Task: estimate the PBE result for CsCl-type RhAl.
Answer: K_0 196 GPa

Task: estimate the GW (G₀W₀@PBE) result for yttrium niobate (YNbO4) (P-4m2, tetragonal).
Answer: computed E_g (direct) 3.209 eV
When YNbO4 (monoclinic fergusonite, C2/c) is measured, the band gap is 4.56 eV (powder, 300 K, diffuse reflectance).

Task: estimate the PBE0@PBE result for polar orthorhombic zirconia.
Answer: computed E_g (direct) 6.792 eV
Measurements on ZrO2 (monoclinic, P21/c) find a smallest direct gap of 5.3 eV (electron energy loss spectroscopy).

Q: What does PBEsol give for HZO (HfZrO4) (I4_1/a, tetragonal) (under uniaxial strain of -1.2% in the [001] direction)?
A: The ΔE vs. the undeformed cell is 1.767 meV atom⁻¹ and the uniaxial stress (tension positive) is -3.942 GPa.

Q: What does PBE give for ZnCdSeTe (P3m1, trigonal) ((11-20) biaxial strain, ε = +2.25%)?
A: The electron band mass is 0.06 m_0.

Task: estimate the PBE result for RuHfSr2O6 (P4/mcc, tetragonal).
Answer: D_calc 6.939 g/cc, average nearest-neighbour interatomic distance 2.144 Å, lattice constant a 5.683 Å and unit-cell parameter c 8.161 Å

Q: What does PBEsol give for Al2BiLaO6 (P4/mmm, tetragonal)?
A: The direction-averaged hole mass m_h (harmonic mean) is 1.144 m_0.

Task: estimate the vdW-DF-cx result for TiGeCSi (P3m1, trigonal).
Answer: computed band gap 0.00 eV

Q: What does PET-MAD-S 1.6 (machine-learned potential) give for Y5GaN6 (Cm, monoclinic)?
A: The K_0 is 122 GPa.

Q: What does HSE06@PBE give for low quartz (silica) ((0001) biaxial strain, ε = +2%)?
A: The computed band gap is 7.56 eV.
As measured, unstrained SiO2 (quartz, P3121) has a band gap of 9.0 eV (approximate).

Q: What does r2SCAN+rVV10 give for In4P3As (P3m1)?
A: The electron band mass is 0.06 m_0.

Task: estimate the LDA result for zinc-blende indium phosphide (F-43m, cubic) ((001) biaxial strain, ε = -4.5%).
Answer: volume 23.8 A^3/atom
In experiments on unstrained InP (F-43m), the volume is 25.27 Å³/atom (diffraction).

Task: estimate the PBEsol result for AlGa3P2Sb2 (P3m1, trigonal).
Answer: DOS near E_F (about ±0.2 eV) 0.063 states/eV per atom

Task: estimate the Stillinger-Weber (force field) result for Zn5S3Se2 (R3m, rhombohedral) ((10-10) biaxial strain, ε_∥ = +3%, ε_⊥ = 0).
Answer: ΔE vs. the undeformed cell 19.95 meV atom⁻¹ and mean biaxial stress (tension positive) 4.801 GPa

Q: What does PET-OMat-S (machine-learned potential) give for Pt3Co3Fe2 (P-4m2, tetragonal)?
A: The volume is 12.7 A^3/atom.

Q: What does PBE give for CdBeO2 (P3m1, trigonal) (in the BeZnO2 lattice)?
A: The average nearest-neighbour interatomic distance is 1.683 Å and the mean bond length between the Cd site and its 4 nearest neighbours is 2.049 Å.